Simulation summary

compound; space group; system; functional; result; experimental value
LaPt; Cmcm; -; r2SCAN+rVV10; calculated energy band gap 0.0 eV; band gap = 0 eV (a metal, no gap)
CaYS2; P4/nmm; -; DFT (r2SCAN); cell volume per atom 22 Å³ per atom; -
La2O2Te; P-3m1; -; DFT (r2SCAN); cell volume per atom 23 Å³ per atom; La2O2Te (I4/mmm): volume = 22.26 Å³/atom (diffraction)
Li2SiTe3; Cmc2_1; -; r2SCAN+rVV10; net spin moment 0.0 μB/atom; -
H in W containing 100 ppm Hf at 315 °C; -; -; VASP (PBEsol); "trap binding energy Eb 0.212 eV; log10 of the apparent diffusion coefficient in m²/s -8.341; log10(KS,app [mol/(m³ Pa^½)]) -7.42; log₁₀[Φ/(mol m⁻¹ s⁻¹ Pa^(−1/2))] -15.76"; -
BaCa(NO3)4; I-4; -; DFT (r2SCAN); clamped-ion permittivity ε∞ computed with the r2SCAN functional 2.53; -
(3 3 1) Ba2Rh surface; Fm-3m; -; r2SCAN+rVV10; workfunction 2.4 eV; -
IrSnSb; P2/m; -; DFT (r2SCAN); net spin moment 0.0 μB/atom; -
KNi12B6; R-3m; (13-41) surface, no spin; DFT (r2SCAN); surface energy 2.0 J/m²; -
Mg4PtO6; C2/m; -; DFT (r2SCAN); net spin moment 0.0 μB/atom; -
Li2PdCl6; R-3; -; HSE06+D3; net spin moment 0.0 μB/atom; -
PaNiGa5; P4/mmm; -; DFT (r2SCAN); net spin moment 0.0 μB/atom; -
CaRuSi; P4/nmm; -; DFT (r2SCAN); cell volume per atom 20 Å³ per atom; -
Ru: the Ru(0001) surface with 1 C and 1 O added, structure 9d2678; -; -; our DFT code (PBEsol); energy relative to the starting structure -1.12 eV; -
ThSbTe; P4/nmm; -; r2SCAN+rVV10; net spin moment 0.0 μB/atom; -
LiGdO2; Pnma; interstitial O; DFT (r2SCAN); "E_bind (single O interstitial) -0.59 eV; relaxation volume Ω_rel of an interstitial oxygen atom 5.5 Å3; net cell magnetic moment change ΔM for one added O atom 0.00 μB"; -
CuZnBr3; C222; Se incorporated on the Br sublattice; the study of a defect (r2SCAN+rVV10, against HSE06's band edges); "ΔHf of the defect at EF = E_VBM + Eg/2 in its most favorable growth limit 0.57 eV; peak position of the acceptor luminescence band 1.23 eV; classical barrier for nonradiative carrier capture 1.34 eV"; -
KBeAs; P4/nmm; -; r2SCAN+rVV10; net spin moment 0.0 μB/atom; -
BaNiN; P4_2/mmc; -; r2SCAN+rVV10; "crystal density 6.35 g/cm^3; E_coh per atom 4.54 eV/atom; density of states at the Fermi level 0.42 per eV per atom"; -
Mg2AlTaO6; R3; -; DFT (r2SCAN); net spin moment 0.0 μB/atom; -
SrRu2Ge2; I4/mmm; -; DFT-PBE; net spin moment 0.0 μB/atom; -
Ca(NH2)2; C2/m; -; r2SCAN+rVV10; cell volume per atom 9 Å³ per atom; -
PbHfO3; R3c; -; r2SCAN with spin-orbit coupling; "CBM Rashba splitting parameter calculated with r²SCAN 0.34 eV Å; r²SCAN single-axis weight of the spin polarisation at the bottom of the conduction band 71 %; r2SCAN overall share of conduction-band-edge spins along a single axis 55 %; ΔE_valley (VBM, r2SCAN) 0.000 meV"; -
LaThTc4; P-3m1; -; DFT-PBE; "crystal density 10.79 g/cm^3; ΔE vs. competing phases 53 meV atom⁻¹; E_coh per atom 6.37 eV/atom; density of states at the Fermi level 1.15 per eV per atom"; -
NiAs-type PtSn; -; -; DFT (r2SCAN); "crystal density 12.83 g/cm^3; ΔE vs. competing phases -82 meV atom⁻¹; E_coh per atom 5.04 eV/atom; density of states at the Fermi level 0.34 per eV per atom"; density = 13.18 g/cm³ (niggliite, nickeline group)
SrOsO5; P2_12_12_1; -; r2SCAN+rVV10; cell volume per atom 13 Å³ per atom; -
Pr4MgNi; F-43m; -; DFT (r2SCAN); "crystal density 6.09 g/cm^3; ΔE vs. competing phases -3 meV atom⁻¹; density of states at the Fermi level 0.92 per eV per atom"; -
Zn2ZrTiN4; Pc; -; HSE06+D3; cell volume per atom 11 Å³ per atom; -
phenakite (Be2SiO4); -; -; an optimally tuned hybrid; calculated energy band gap 9.9 eV; band gap = 8.5 eV (single crystal, 300 K, estimate from VUV reflection and luminescence excitation spectra)
strained InAs with ε = +2%; -; -; VASP (HSE06, coarse mesh); "log10 of the phononless electron Auger coefficient -25.91 cm⁶/s; log₁₀ Cp (direct Auger) -25.94 cm⁶/s; energy of the lowest X or L valley above the Γ valley 1.20 eV"; -
SrUO4; R-3m; -; DFT (r2SCAN); "crystal density 7.86 g/cm^3; E_coh per atom 6.55 eV/atom"; -
InAlO3; Pnma; -; a hybrid's calculation of manganese's light (HSE06 ΔSCF on r2SCAN+U's structure, scaled to measurement); Mn⁴⁺ ²E emission energy 1.80 eV; -